DFT results

When Mo3Si5C8 (space group P3m1) is calculated with optB86b-vdW, the density of states within about 0.4 eV of the Fermi level is 0.407 states/eV per atom.

When Nb$_{3}$CO$_{2}$ (space group #164) (constrained to the Nb$_{3}$CN$_{2}$ lattice) is calculated with DFT-LDA, the density of states within about 0.4 eV of the Fermi level is 0.569 states/eV per atom.

We ran GGA-PBE on polydymite (trinickel tetrasulfide) and found that its density of states within about 0.4 eV of the Fermi level is 0.563 states/eV per atom.

We ran revPBE on TiV$_{3}$O$_{8}$ (space group #10) (-2.25% biaxial strain parallel to (001), zero out-of-plane strain) and found that its density of states within about 0.4 eV of the Fermi level is 0.398 states/eV per atom, its spin polarisation near the Fermi level is 86.20 % and its largest spin moment on one atom is 1.099 μB.

We ran LAK on W$_{3}$Ti$_{4}$MoSi$_{8}$ (space group #6) (+1.6% biaxial strain parallel to (010), zero out-of-plane strain) and found that its density of states within about 0.4 eV of the Fermi level is 0.587 states/eV per atom.

We ran WC on RuCoPd$_{2}$Si$_{8}$ (space group #99) (+3% biaxial strain parallel to (001), zero out-of-plane strain) and found that its density of states within about 0.4 eV of the Fermi level is 0.322 states/eV per atom.

When CuRh$_{2}$O$_{4}$ (space group #227) (uniaxial [110] strain of +1.5%, laterally clamped) is calculated with AM05 (remark: doubtful), the density of states within about 0.4 eV of the Fermi level is 0.657 states/eV per atom and the spin polarisation near the Fermi level is -18.24 %.

When Ge$_{4}$Si$_{5}$C$_{5}$ (space group #8) (uniaxial [100] strain of -3.6%, laterally clamped) is calculated with r2SCAN meta-GGA, the density of states within about 0.4 eV of the Fermi level is 0.090 states/eV per atom, the energy relative to the unstrained cell is 15.93 meV/atom and the uniaxial stress, positive in tension is -10.59 GPa.

When Fe$_{3}$NiB$_{4}$ (space group #31) (+2.25% biaxial strain parallel to (100), zero out-of-plane strain) is calculated with GGA-PBEsol, the density of states within about 0.4 eV of the Fermi level is 0.665 states/eV per atom, the spin polarisation near the Fermi level is -47.78 %, the largest spin moment on one atom is 1.257 μB and the mean in-plane stress, positive in tension is 13.86 GPa.

When WSiC$_{2}$ (space group #8) is calculated with SCAN, the density of states within about 0.4 eV of the Fermi level is 0.316 states/eV per atom.

We ran GGA-PBEsol on HfNbSi$_{2}$C$_{4}$ (space group #156) (uniaxial strain ε = -0.75% along [0001]) and found that its density of states within about 0.4 eV of the Fermi level is 0.265 states/eV per atom, its energy relative to the unstrained cell is 0.598 meV/atom and its uniaxial stress, positive in tension is -1.683 GPa.

We ran GGA-PBEsol on TaCr$_{5}$N$_{6}$ (space group #187) (+3% biaxial strain parallel to (0001), zero out-of-plane strain) and found that its density of states within about 0.4 eV of the Fermi level is 0.747 states/eV per atom.

When Pb$_{5}$Si$_{3}$C$_{4}$ (space group #6) is calculated with PBE+rVV10L, the density of states within about 0.4 eV of the Fermi level is 0.293 states/eV per atom.

We ran r2SCAN meta-GGA on PtRh$_{2}$Ni$_{3}$Al$_{6}$ (space group #25) and found that its density of states within about 0.4 eV of the Fermi level is 0.425 states/eV per atom.

When thallium monotelluride (space group #140) is calculated with TPSS (remark: doubtful), the density of states within about 0.4 eV of the Fermi level is 0.240 states/eV per atom.

When HgMn$_{3}$Te$_{4}$ (space group #164) (without spin polarization) is calculated with GGA-PBE, the density of states within about 0.4 eV of the Fermi level is 1.103 states/eV per atom.

When HfTi2TaSi8 (space group Pm) (at 8 GPa) is calculated with r2SCAN meta-GGA, the density of states within about 0.4 eV of the Fermi level is 0.314 states/eV per atom.

We ran RPBE on PtCu$_{3}$Al$_{8}$ (space group #21) (-1% (100) biaxial strain) and found that its density of states within about 0.4 eV of the Fermi level is 0.381 states/eV per atom.

When TiNb (space group Cmmm) is calculated with GGA-PBE, the density of states within about 0.4 eV of the Fermi level is 1.607 states/eV per atom.

We ran optB88-vdW on TaNb$_{3}$C$_{4}$ (space group #25) (+3.6% biaxial strain parallel to (100), zero out-of-plane strain) and found that its density of states within about 0.4 eV of the Fermi level is 0.248 states/eV per atom.

We ran PBE+D3 on InLiO (space group #123) and found that its density of states within about 0.4 eV of the Fermi level is 0.168 states/eV per atom.

We ran optB88-vdW on Re$_{2}$WTaTe$_{8}$ (space group #6) and found that its density of states within about 0.4 eV of the Fermi level is 0.464 states/eV per atom.

We ran r2SCAN meta-GGA on Hf$_{3}$CN$_{2}$ (space group #182) (+2.4% (0001) biaxial strain) and found that its density of states within about 0.4 eV of the Fermi level is 0.265 states/eV per atom and its mean in-plane stress, positive in tension is 14.79 GPa.

We ran SCAN on TiSn$_{3}$Se$_{8}$ (space group #12) (+2% (100) biaxial strain) and found that its density of states within about 0.4 eV of the Fermi level is 0.187 states/eV per atom.

We ran SCAN on ZrV$_{4}$C$_{3}$ (space group #194) (P = 5 GPa) and found that its density of states within about 0.4 eV of the Fermi level is 0.654 states/eV per atom.

We ran r2SCAN+rVV10 on WMo$_{3}$SeTe$_{7}$ (space group #6) (+0.8% (001) biaxial strain) and found that its density of states within about 0.4 eV of the Fermi level is 0.295 states/eV per atom.

When TaMo$_{3}$S$_{8}$ (space group #187) (uniaxial strain ε = +1.5% along [0001]) is calculated with PBE+D3(BJ), the density of states within about 0.4 eV of the Fermi level is 0.173 states/eV per atom, the energy relative to the unstrained cell is 0.718 meV/atom and the uniaxial stress, positive in tension is 0.852 GPa.

We ran LAK on orthorhombic arsenic and found that its density of states within about 0.4 eV of the Fermi level is 0.054 states/eV per atom.

We ran LAK on HfTi3N4 (space group C2/m) (+2.4% biaxial strain in the (100) plane) and found that its density of states within about 0.4 eV of the Fermi level is 0.396 states/eV per atom.

We ran r2SCAN meta-GGA on Co$_{2}$SnSi (space group #44) (-3% biaxial strain parallel to (100), zero out-of-plane strain) and found that its density of states within about 0.4 eV of the Fermi level is 0.493 states/eV per atom.

We ran r2SCAN+D3(BJ)+SOC on SnZrNb$_{2}$S$_{8}$ (space group #156) and found that its density of states within about 0.4 eV of the Fermi level is 0.332 states/eV per atom.

Experimentally, CsMnP (P4/nmm) has an ordered moment of 3.55 μB (for Mn, at 5 K, by neutron diffraction, on a powder). When CsMnP (space group #129) (ferromagnetic) is calculated with DFT-LDA, the density of states within about 0.4 eV of the Fermi level is 0.904 states/eV per atom, the spin polarisation near the Fermi level is -44.86 % and the largest spin moment on one atom is 1.530 μB.